Computed values

Formula, Symmetry, observed, Theory, Formation energy [eV per atom]
hexagonal YMnO₃, P6₃cm, -, revPBE, -2.5
Be₂C, Fm-3m, "formation enthalpy = -27.06 kcal/mol, or -0.3911 eV/atom (298 K)", vdW-DF3-opt2, -0.3
Hg2SO4, P2/c, formation enthalpy = -741.99 kJ/mol (298 K), "r2SCAN+rVV10, corrected for spin-orbit coupling", -1.1
tetragonal Fe₂B, -, formation enthalpy = -71.2 kJ/mol (tetragonal), revPBE+D3, -0.4
Sr2CdGe2OS6, P-421m, -, rVV10, -1.3
LaTi₂Al₂₀, Fd-3m, -, vdW-DF3-opt2, -0.3
Ni3Ti-type ZrPd₃, -, formation enthalpy = -338 kJ/mol, r2SCAN0, -1.0
TiNiSb, F-43m, -, vdW-DF3-opt2, -0.5